Calculated properties

* AlCa₈CdLi₆ (Cmmm), on the lattice of Ca8Zn6AlCd: DFT-r2SCAN density of states within about 0.4 eV of the Fermi level 0.714 states/eV per atom
* F₆MnNi (R3̄): DFT-r2SCAN volume 11.4 Å³/atom
* AlSnTi₆ (Pmm2): DFT-r2SCAN volume 17.3 Å³/atom
* UNi2P2 (I4/mmm), +1.5% uniaxial strain along [110]: PET-OMat-S (machine-learned potential) volume 14.0 Å³/atom
* PdTl₆ (P4/mmm): DFT-HSE06 (remark: without LO-TO splitting) top optical phonon 109 cm-1
* AlAuNiPd₃ (P6̄m2): DFT-HSE06 calculated band gap 0.00 eV
* Ti4C2TeSe (P-6m2): DFT-HSE06 energy of formation -1.05 eV/atom
* IrCu2Al3 (P-3m1): MACE-MPA-0 (machine-learned potential) elastic constant C44 39.21 GPa, Poisson's ratio (Hill average) 0.372, longitudinal speed of sound in a polycrystal 5.272 km/s, transverse speed of sound in a polycrystal 2.377 km/s, elastic Debye temperature 336.4 K
* As4Se2S3 (C2/c), -2.4% uniaxial strain along [100]: r²SCAN+rVV10 calculated smallest direct gap 0.962 eV
* AgCuInY (F4̄3m): DFT (LDA) energy of formation -0.40 eV/atom
* O₁₁Sc₂Si₄ (P1̄), -0.8% uniaxial strain along [100]: HSE06+D3(BJ) calculated smallest direct gap 5.977 eV
* Cr₂N₄VW (P3m1): DFT-r2SCAN calculated band gap 0.00 eV
* Ag₁₂Al₅Sn (P6̄2m): GAM calculated band gap 0.00 eV
* platinum disulphide (P6₃mc): GW (G0W0 from HSE06) calculated smallest direct gap 2.132 eV
* GaMnO₃ (P6₃/mmc): DFT-PBEsol volume 10.4 Å³/atom
* HgIn₂Sc (P4/mmm): optPBE-vdW density of states within about 0.2 eV of the Fermi level 0.418 states/eV per atom, mean Fermi velocity 7.151 10⁵ m/s
* tetragonal caesium superoxide, +2.4% biaxial strain in the (001) plane: LAK mean Fermi velocity 0.925 10⁵ m/s
* Al₆Co₂IrRh₂Ru (Pmm2), Pmm2 order with 17% unlike pairs: DFT-PBEsol density of states within about 0.4 eV of the Fermi level 0.303 states/eV per atom, spin polarisation near the Fermi level 1.29 %, largest spin moment on one atom 0.104 μB, energy relative to the Pmm2 order with 33% unlike pairs -2.395 meV/atom
* BrHHfSe (R3m): DFT (LDA) mean electron mass 0.53 m_e
* ordered NaTaSe₁.₅S₀.₅ (P3m1), -2% biaxial strain in the (0001) plane: DFT-r2SCAN mean electron mass 0.46 m_e
* CCl₂Lu₂ (R3̄m), -1% uniaxial strain along [1-100]: TASK calculated smallest direct gap 1.793 eV
* ordered Ba₀.₅Sr₀.₅HfO₃ (P4/mmm): DFT-r2SCAN volume 14.1 Å³/atom
* Ge2S3Se (Pm): rev-vdW-DF2 volume 20.6 Å³/atom
* dibismuth tritelluride (P2₁/m): DFT-r2SCAN volume 37.7 Å³/atom; vs experiment: Bi2Te3 (R-3m): volume 33.95 Å³/atom (diffraction)